compound, space group, system, lab value, functional, remark, result
Co4Ni3Cu, "P2/m, no. 10", "+2% uniaxial strain along [010], other dimensions held", -, EAM (force field), -, strain energy 3.827 meV atom⁻¹; uniaxial tensile stress (negative in compression) 5.282 GPa
FeZnSn2O6, R3, -, -, r²SCAN, -, lattice constant a 5.326 Å; lattice constant c 14.13 Å; mass per unit volume 6.527 g/cc; mean nearest-neighbour distance 2.044 Å
TaW3S4Te4, "Pm, no. 6", -, -, r2SCAN+D3(BJ), -, mass per unit volume 8.535 g/cc; mean nearest-neighbour distance 2.523 Å; lattice constant a 5.836 Å; cell length b 3.357 Å; lattice constant c 13.62 Å; conventional-cell β 90.29 °
LaAgO3, "Ama2, no. 40", -, -, SevenNet-l3i5 (machine-learned potential), without LO-TO splitting, highest optical phonon frequency at Γ 557 1/cm
Au5Al, "P4/mmm, no. 123", +1.6% biaxial strain in the (001) plane, -, optB88-vdW, doubtful, strain energy 2.828 meV atom⁻¹
B2 VRu, -, -, volume = 13.37 Å³/atom (diffraction), mBEEF, -, atomic volume 13.2 A^3/atom
LiYbTe2, "Imma, no. 74", -, -, HSE06, 4f levels left out, theoretical Eg 1.04 eV
TaFe6Al, P4/mmm, -, -, PET-OMat-S (machine-learned potential), -, lowest optical-branch frequency at the BZ center (negative for an imaginary mode) 109.7 1/cm
CrRh2Sn, Fm-3m, -, -, PBEsol, -, average DOS within approximately ±0.2 eV of the Fermi level 0.732 states/eV per atom; mean Fermi velocity ⟨vF⟩ 2.350 10⁵ m/s; spin polarization around the Fermi energy 62.62 %; highest spin moment of any atom 3.057 Bohr magnetons
CS2, "P4_2/mnm, no. 136", +2.25% biaxial strain in the (001) plane, -, vdW-DF, doubtful, directionally averaged hole effective mass (harmonic mean) 1.109 m0
InAl5P2As4, "Cm, no. 8", -, -, WC, doubtful: it includes the strain energy of another functional's geometry, formation energy -0.44 eV atom⁻¹
Ti3Co5, "P4/mmm, no. 123", -, -, LDA, -, average DOS within approximately ±0.2 eV of the Fermi level 1.554 states/eV per atom; spin polarization around the Fermi energy -55.80 %; highest spin moment of any atom 1.214 Bohr magnetons
Ti4CrMoFe2, P4/mmm, -, -, PBEsol, -, c33 314.6 GPa; c44 69.35 GPa; Poisson's ratio from the Hill-averaged bulk and shear moduli 0.328; longitudinal sound velocity vl (polycrystalline) 6.478 km/s; polycrystalline transverse sound velocity 3.274 km/s; θD^el 459.9 K
montroydite (HgO), "Pnma, no. 62", -2.4% uniaxial strain along [010], -, HSE06+BSE, -, median photon energy of the optical transitions 5.442 eV
Co7Ni, "Fm-3m, no. 225", -, -, PBEsol, -, theoretical Eg 0.00 eV
Sn5Se7, "C2/m, no. 12", -, -, LDA, "doubtful: the average over energy may be far from the value at the Fermi level itself, and can even change the other way", average DOS within approximately ±0.4 eV of the Fermi level 0.315 states/eV per atom
Gd4BiSbC4, "P4/mmm, no. 123", -, -, PBEsol, -, atomic volume 19.8 A^3/atom
C38H22, "P2_1/c, no. 14", at 0.5 GPa, -, r2SCAN+D3(BJ), -, distance from carbon to the furthest atom in its first coordination sphere 1.430 Å
Li2PtH6, "Fm-3m, no. 225", -1% uniaxial strain along [110], -, vdW-DF-C09, -, "theoretical direct gap Eg,dir 4.250 eV"
CaAgAuGeS4, "C2, no. 5", -, -, r²SCAN, -, formation energy -0.80 eV atom⁻¹
Pd9AuSn2, P-3m1, -, -, PBEsol, -, average DOS within approximately ±0.4 eV of the Fermi level 0.518 states/eV per atom
TiNi6As, "P4/mmm, no. 123", on the lattice of TiNi6Sb, -, r²SCAN, -, theoretical Eg 0.00 eV
Fe2NiSn3, "Cmmm, no. 65", -, -, PBEsol, -, formation energy -0.11 eV atom⁻¹
Te, "P3_121, no. 152", -, volume = 34.00 Å³/atom (diffraction), BLYP, -, atomic volume 41.5 A^3/atom